HISS run on Ga2Al2Te3SSe2 in P1, triclinic finished: conduction-band effective mass = 0.31 m0
SevenNet-l3i5 (machine-learned potential) run on NaSr2Nb3O10 in P4/mmm, tetragonal (remark: without LO-TO splitting) finished: maximum zone-center phonon frequency (no LO-TO splitting) = 905 cm⁻¹
r2SCAN+SOC run on Fe2PtPd in P4/mmm, tetragonal finished: net magnetization = 1.76 μB per atom
LDA run on Al4GaN3O3 in Pmm2, orthorhombic finished: formation energy = -2.22 eV/atom
SCAN+rVV10 run on Hg5ZnSe2Te4 in P3m1, trigonal finished: formation energy = -0.19 eV/atom
PBEsol run on Zn2SnSiO6 in R3, rhombohedral finished: frequency of the lowest Γ-point optical mode (negative values denote imaginary frequencies) = 109.9 cm⁻¹, average high-frequency dielectric constant = 4.512, n_∞ (orientational average) = 2.124, optical birefringence (extraordinary minus ordinary) = -0.032
LDA run on α-VIr finished: volume per atom = 13.1 A^3/atom; vs experimental value: volume 13.67 Å³/atom (diffraction)
SevenNet-0 (machine-learned potential) run on Ca4AuCu in I422, +2% biaxial strain in the (001) plane (remark: without LO-TO splitting) finished: maximum zone-center phonon frequency (no LO-TO splitting) = 152 cm⁻¹
HSE12s run on BaMgAg2V2O8 in P-3, trigonal finished: Debye temperature from elastic wave velocities = 369.0 K
HSE06 run on Sn3SSe2 in C2/c, monoclinic finished: formation energy = -0.37 eV/atom
HSE06 run on VIrCo in P63/mmc, hexagonal, biaxial ε_∥ = +0.75%, (0001) plane finished: volume per atom = 12.2 A^3/atom
MS-B86bl run on Sr2LaNbO6 in R-3 finished: formation energy = -2.94 eV/atom
SevenNet-l3i5 (machine-learned potential) run on Be3CdS2Se2 in R3m finished: Voigt–Reuss–Hill shear modulus = 29.64 GPa, modulus of elasticity (Hill average) = 78.59 GPa, elastic stiffness c11 = 109.4 GPa, elastic stiffness c12 = 43.81 GPa, elastic stiffness c13 = 54.68 GPa, elastic stiffness c33 = 170.9 GPa
r2SCAN-L run on CrAu5 in Cmmm, orthorhombic (remark: doubtful: it includes the strain energy of another functional's geometry) finished: formation energy = 0.01 eV/atom
MACE-MPA-0 (machine-learned potential) run on Ag2CuPSe4 in I-4 finished: elastic stiffness c44 = 14.76 GPa, VRH Poisson's ratio = 0.379, polycrystalline longitudinal sound velocity = 3.444 km/s, transverse wave speed c_T in a polycrystalline solid = 1.523 km/s, Debye temperature from elastic wave velocities = 177.5 K
HSE03+SOC run on ScPdAuZn in F-43m, cubic finished: density of states N(E) averaged over approximately E_F ± 0.2 eV = 0.403 states/eV per atom, average v_F = 7.910 10⁵ m/s